Simulation summary

1. monoclinic Li4Mo3O8 in C2: r2SCAN+U with independent particles and r2SCAN+U's gap, where absorption reaches 1 per μm (remark: by direct transitions alone, 0.50 eV above the indirect gap) absorption onset (α = 1 μm⁻¹) 1.91 eV
2. orthorhombic CrIrO4 in Cmmm: r2SCAN+DMFT at 600 K (remark: with mostly assumed scattering) κe(600 K) from paramagnetic DMFT 6.3 W m⁻¹ K⁻¹, DMFT power factor in the paramagnetic state at 600 K 0.0 μW/(cm K²)
3. tetragonal KAlTe2 in I4/mcm, temperature: 300, mass of: K, mass: 85.5: Boltzmann equation in r2SCAN+rVV10, with K's mass set to 85.5 κl,avg (300 K, BTE, r2SCAN, mass of one element modified) 1.97 W m⁻¹ K⁻¹, lattice thermal conductivity along the most conductive direction at 300 K (BTE, r2SCAN, atomic mass of one element changed) 3.75 W m⁻¹ K⁻¹, lattice thermal conductivity along the least conductive direction at 300 K (BTE, r2SCAN, one element's atomic mass modified) 1.08 W m⁻¹ K⁻¹, r2SCAN-BTE phonon thermal conductivity anisotropy factor (highest/lowest direction) at 300 K after changing the atomic mass of one element 3.49, κ_lat (avg., isotopically pure, 300 K, r2SCAN-BTE, mass of one element modified) 1.99 W m⁻¹ K⁻¹, r²SCAN BTE mode-averaged phonon linewidth normalized by frequency at 300 K with mass substitution on one element 1.43 %
4. (013)-oriented triclinic In5SnAs3Te surface in P1: r2SCAN+rVV10 γ_surf 0.6 J m-2
5. chalcopyrite copper gallium disulfide: HSEsol optical permittivity ε_opt 6.47, min. optical phonon freq. (Γ point) 84 cm-1, top of the phonon spectrum at Γ with the LO–TO correction applied 406 cm-1, mean infrared-active phonon frequency 261 cm-1; vs measured: electronic permittivity 6.15 (chalcopyrite)
6. Hf2TiTe2 in I4/mmm: optB86b-vdW ΔEf -0.6 eV/atom
7. tetragonal Ti3Al2 in I4/mmm: r²SCAN net magnetization 0.0 μB per atom
8. chalcopyrite copper gallium telluride: r2SCAN's bands fitted to HSE06's (with spin-orbit coupling) E_CBM − E_VBM of the bands used (HSE06+SOC) 1.17 eV
9. rock-salt ThN in Fm-3m: PBEsol calculated bandgap energy 0.0 eV
10. rhombohedral indium zinc sulfide: AMSET without the carriers' screening of phonons (r2SCAN's bands fitted to HSE06's, with spin-orbit coupling) ratio of POP to total scattering rate for electrons in the pristine crystal at T = 600 K 93 %, AMSET n-type PF_best/PF_worst at 600 K and the optimal doping for the best axis 1.0, n-type PF_max at 600 K (AMSET, best axis) 3.1 μW/(cm K²), electron conductivity σn at 600 K (10¹⁹ electrons/cm³, AMSET) 82 S/cm, μe (n = 10¹⁹ cm⁻³, 600 K, AMSET) 51 cm2/V·s
11. orthorhombic SrZn2O3 in Cmc21: HSEsol atomic volume 14 Å³/atom
12. zeta-Ta4C3 in R-3m: r²SCAN r2SCAN-calculated λ × mean-squared phonon energy 513 meV², α²F-weighted log-average phonon energy from r2SCAN 24.1 meV
13. orthorhombic YMnGaO5 in Pbam: r²SCAN net magnetization 0.0 μB per atom
14. (221)-oriented L12 Fe3Ni surface in Pm-3m: r²SCAN γ_surf 2.4 J m-2
15. Hg2SnSiP4 in I-4: HSE06 calculated smallest direct band-gap energy Eg,dir 1.17 eV
16. Cu3Nb2O8 in P-1, (01-1) surface: r²SCAN γ_surf 0.8 J m-2
17. (110)-oriented orthorhombic CdGeAsP surface in I212121: r²SCAN γ_surf 0.6 J m-2
18. rhombohedral ScPd4Al3 in R-3m: r²SCAN net magnetization 0.0 μB per atom
19. orthorhombic Ba3ZnAl4 in Pmmn: r²SCAN spectral width of the hyperbolic region 0.00 eV, CIELAB chroma 3, L* 77, color coordinate a* -2, b* value 2, lowest of the three principal plasma energies 1.02 eV
20. monoclinic Mg3In2S6 in C2/m: r²SCAN shear modulus of elasticity 42 GPa, E 103 GPa
21. tetragonal ZrNbSn in I4/mmm: r²SCAN incompressibility 131 GPa
22. CdZn4Te5 in P3m1, (11-20) surface: r2SCAN+rVV10 ionization potential (IP) 5.5 eV
23. rhombohedral Zr2Al4C5 in R-3m: r²SCAN theoretical density 4.40 g/cc, energy above the convex hull of competing phases 29 meV/atom, cohesive energy (E_coh) 6.31 eV/atom, D(EF) 0.17 per eV per atom
24. tetragonal Zn2GeSiP4 in I-4: r2SCANh optical permittivity ε_opt 9.35, min. optical phonon freq. (Γ point) 107 cm-1, top of the phonon spectrum at Γ with the LO–TO correction applied 496 cm-1
25. monoclinic Sr5Rh2 in C2/c: r²SCAN transport spin polarisation Pt (negative for minority spin) 0.00 %, ħω_p (minimum over directions) 1.68 eV, max. eigenvalue of the ωp tensor 2.26 eV, electron mean free path–resistivity product λρ_0 41.4 10⁻¹⁶ Ω m², ρ0λ along the optimal transport axis 34.4 10⁻¹⁶ Ω m², resistivity scaling figure of merit ρ0 × λ (worst axis) 61.6 10⁻¹⁶ Ω m²
26. rhombohedral MgB in R-3m: r²SCAN theoretical density 2.31 g/cc, energy above the convex hull of competing phases 11 meV/atom, cohesive energy (E_coh) 4.08 eV/atom, D(EF) 0.22 per eV per atom
27. orthorhombic MoGaGe in Fdd2: r²SCAN pressure coefficient dν/dP of the highest optical mode at Γ 2.98 cm⁻¹ per GPa, Grüneisen parameter γ of the highest Γ-point mode 1.74, Raman pressure coefficient ∂ω/∂p (highest-frequency Raman line) 2.98 cm⁻¹ per GPa, min. mode Gruneisen parameter at Γ (wavenumbers over 50 cm⁻¹) 1.10, bulk modulus from hydrostatic compression 170 GPa, maximum phonon frequency ω_max at the Gamma point (no NAC) 291 cm-1
28. triclinic SbPS4 (antimony thiophosphate) in P-1: r2SCAN+rVV10 atomic volume 26 Å³/atom; vs measured: volume 25.58 Å³/atom (293 K, diffraction)
29. CsRh2As2 in I4/mmm: rev-vdW-DF2 net magnetization 0.0 μB per atom
30. cubic Ti3AlC4 in Pm-3m: anisotropic Eliashberg theory in PBEsol anisotropic Eliashberg Tc 0.7 K
31. Cu2MgGeSeS3 in Cm: TASK calculated bandgap energy 1.5 eV
32. orthorhombic ScZr2N3 in Immm: PBEsol electrical resistivity of a square nanowire 8 nm wide at 300 K 18.3 μΩ-cm